First-principles data

Calculations on Hf2MnCo3 (P63/mmc) with r²SCAN (remark: not the ground state) yield an a-axis length of 4.985 Å, a c lattice constant of 7.831 Å, a density ρ of 11.60 g cm⁻³ and a mean NN distance of 2.557 Å.

Calculations on Al2CuIr (Cmme) with r²SCAN yield an a-axis length of 5.072 Å, a b-axis lattice constant of 8.055 Å, a c lattice constant of 5.203 Å, a density ρ of 9.677 g cm⁻³, a mean NN distance of 2.543 Å and a shortest Al nearest-neighbour distance of 2.536 Å. As measured, Al2CuIr (Cmme) has a = 5.065 Å (X-ray powder diffraction, on the paper's own axes).

With r²SCAN, we obtain for Ti8SiGeC4S2 (Imm2) (P = 4 GPa) an a-axis length of 3.110 Å, a b-axis lattice constant of 23.93 Å, a c lattice constant of 5.397 Å, a density ρ of 4.926 g cm⁻³, a mean NN distance of 2.239 Å and a shortest Ti nearest-neighbour distance of 2.117 Å.

Calculations on MnYC2 (Cmcm) (parallel magnetic moments) with PBEsol yield an a-axis length of 4.235 Å, a b-axis lattice constant of 9.213 Å, a c lattice constant of 4.802 Å, a density ρ of 5.950 g cm⁻³ and a mean NN distance of 1.842 Å.

Calculations on D019 InTi3 with r²SCAN yield an a-axis length of 5.903 Å, a c lattice constant of 4.774 Å, a density ρ of 5.958 g cm⁻³ and a mean NN distance of 2.929 Å. In experiments on it, a = 5.89 Å (D0_19 (Ni3Sn type), 298 K, X-ray diffraction).

Calculations on MnRb2CsO4 (I-42m) with HSE06 yield an a-axis length of 6.733 Å, a c lattice constant of 7.712 Å, a density ρ of 4.016 g cm⁻³ and a mean NN distance of 2.144 Å.

With HSE06, we obtain for Fr2NiH4 (I4/mmm) an a-axis length of 6.366 Å, a c lattice constant of 8.506 Å, a density ρ of 4.901 g cm⁻³, a mean NN distance of 2.007 Å, a shortest Fr nearest-neighbour distance of 3.177 Å and a distance from francium to the furthest atom in its first coordination sphere of 3.177 Å.

Calculations on CoMoNb (Cm) (P = 2.5 GPa) with r²SCAN yield an a-axis length of 8.048 Å, a b-axis lattice constant of 7.469 Å, a c lattice constant of 6.138 Å, a density ρ of 9.458 g cm⁻³, a mean NN distance of 2.535 Å and a shortest Mo nearest-neighbour distance of 2.436 Å.

Calculations on SnCdMg2O4 (Imm2) with r²SCAN yield an a-axis length of 5.585 Å, a b-axis lattice constant of 5.653 Å, a c lattice constant of 8.217 Å, a density ρ of 4.401 g cm⁻³ and a mean NN distance of 2.036 Å.

With r²SCAN, we obtain for TlBa2PCl2 (P-6m2) an a-axis length of 4.498 Å, a c lattice constant of 11.94 Å, a density ρ of 4.613 g cm⁻³, a mean NN distance of 3.214 Å, a shortest Ba nearest-neighbour distance of 3.161 Å and a distance from barium to the furthest atom in its first coordination sphere of 3.605 Å.

With r²SCAN, we obtain for Ti2HfSiC4 (P3m1) an a-axis length of 3.370 Å, a c lattice constant of 10.60 Å, a density ρ of 5.580 g cm⁻³ and a mean NN distance of 1.987 Å.

With r²SCAN, we obtain for Pb3SnMg2Fe6 (Imm2) (P = 9 GPa) an a-axis length of 5.237 Å, a b-axis lattice constant of 8.858 Å, a c lattice constant of 9.051 Å, a density ρ of 8.890 g cm⁻³, a mean NN distance of 2.616 Å and an average distance from the Mg site to its 6 nearest neighbors of 2.617 Å.

With PBEsol, we obtain for In2SiSTe2 (I4mm) an a-axis length of 4.079 Å, a c lattice constant of 19.73 Å, a density ρ of 5.516 g cm⁻³ and a mean NN distance of 2.677 Å.

Calculations on Hf2Cu4Te5S (Cm) with r²SCAN (remark: doubtful) yield an a-axis length of 19.96 Å.

Calculations on Mn2Gd2O7 (C2/m) (-3.6% [100] uniaxial strain) with PBEsol yield an a-axis length of 6.891 Å, a b-axis lattice constant of 9.262 Å, a c lattice constant of 5.082 Å, a density ρ of 5.615 g cm⁻³, a mean NN distance of 1.853 Å and a shortest Gd nearest-neighbour distance of 2.250 Å.

Calculations on C8H9NSe (P-1) (+1.5% biaxial strain in the (001) plane) with rVV10 yield an a-axis length of 6.131 Å, a b-axis lattice constant of 8.004 Å, a c lattice constant of 8.471 Å, a density ρ of 1.676 g cm⁻³, a mean NN distance of 1.159 Å and a shortest N nearest-neighbour distance of 1.040 Å.

With PBEsol, we obtain for GdTlSe2 (R-3m) an a-axis length of 4.149 Å, a c lattice constant of 22.77 Å, a density ρ of 7.623 g cm⁻³ and a mean NN distance of 2.971 Å. Experimentally, it has a = 4.23, c = 23.13 Å (α-NaFeO2 type). Experimentally, GdTlSe2 (monoclinic) has a density of 7.13 g/cm³ (X-ray).

Calculations on MoCdF6 (R-3) with PBEsol yield an a-axis length of 5.387 Å, a c lattice constant of 14.71 Å, a density ρ of 4.345 g cm⁻³ and a mean NN distance of 1.988 Å.

Calculations on ZrHf3C2 (Pm) (+2% [010] uniaxial strain) with r²SCAN yield an a-axis length of 5.551 Å, a b-axis lattice constant of 3.357 Å, a c lattice constant of 5.676 Å, a density ρ of 10.79 g cm⁻³, a mean NN distance of 2.255 Å and a shortest Zr nearest-neighbour distance of 2.300 Å.

With r2SCAN+D3(BJ), we obtain for CF4 (C2/c) (P = 2 GPa) an a-axis length of 8.018 Å, a b-axis lattice constant of 3.978 Å, a c lattice constant of 7.783 Å, a density ρ of 2.692 g cm⁻³, a mean NN distance of 1.322 Å and a shortest F nearest-neighbour distance of 1.322 Å. When CF4 (C2/c) is measured, a = 8.435, b = 4.32, c = 8.48 Å (diffraction, on the paper's own axes).

With r²SCAN, we obtain for SnIn3Ag2Zr2 (Fmmm) an a-axis length of 8.429 Å, a b-axis lattice constant of 8.791 Å, a c lattice constant of 8.993 Å, a density ρ of 8.586 g cm⁻³ and a mean NN distance of 3.045 Å.

With r²SCAN, we obtain for BaYCu2Pb2 (P-3m1) an a-axis length of 4.694 Å, a c lattice constant of 8.299 Å, a density ρ of 8.051 g cm⁻³ and a mean NN distance of 2.934 Å.

With PBEsol, we obtain for Co8Fe2WNb (P-4m2) an a-axis length of 4.588 Å, a c lattice constant of 12.99 Å, a density ρ of 10.45 g cm⁻³, a mean NN distance of 2.402 Å, a shortest Co nearest-neighbour distance of 2.258 Å and a distance from cobalt to the furthest atom in its first coordination sphere of 2.329 Å.

Calculations on Al4Co5Fe (P4/mmm) with PBEsol yield an a-axis length of 2.821 Å, a c lattice constant of 14.11 Å, a density ρ of 6.781 g cm⁻³, a mean NN distance of 2.435 Å, a shortest Al nearest-neighbour distance of 2.445 Å and a distance from aluminum to the furthest atom in its first coordination sphere of 2.466 Å.